DFT results

PBE gives Cu2SnGeO6 (space group R3) an E<sub>f</sub> of -1.07 eV/atom.
PBEsol predicts that bismuth arsenate (space group I-4, No. 82) (at 1 GPa) (remark: doubtful) has an a-axis length of 5.801 Å, a lattice constant c of 7.332 Å, a mass per unit volume of 4.683 g/cm³ and a relative volume change of -12.84 %. When BiAsO4 (monoclinic, P21/c) at ambient pressure is measured, the density is 7.14 g/cm³ (298 K).
SevenNet-0 (machine-learned potential) predicts that BaBiNaO6Ti (space group #216) has a lowest optical phonon frequency at Γ (imaginary shown as negative) of -82.62 cm^-1.
SevenNet-l3i5 (machine-learned potential) gives LaCuTa<sub>2</sub>O<sub>7</sub> (space group I-4m2, No. 119) an E<sub>f</sub> of -2.65 eV/atom.
r2SCAN gives SbNbO4 (space group Pnna) a V/N of 13.8 Å3/atom. In experiments on SbNbO4 (Pna21), the volume is 13.47 Å³/atom (diffraction).
MACE-MPA-0+D3(BJ) (machine-learned potential) gives YErV<sub>2</sub>O<sub>8</sub> (space group I-4, No. 82) (+3% biaxial strain in the (001) plane) a strain energy of 17.29 meV/atom and a mean in-plane normal stress in the tension-positive convention of 7.377 GPa.
r2SCAN predicts that Ba<sub>3</sub>Mn<sub>2</sub>WO<sub>9</sub> (space group P6<sub>3</sub>/mmc, No. 194) has a total magnetic moment per atom of 0.53 Bohr magnetons per atom.
MACE-MPA-0 (machine-learned potential) predicts that MnRu<sub>4</sub> (space group R-3m, No. 166) has a lowest optical phonon frequency at Γ (imaginary shown as negative) of 81.73 cm^-1.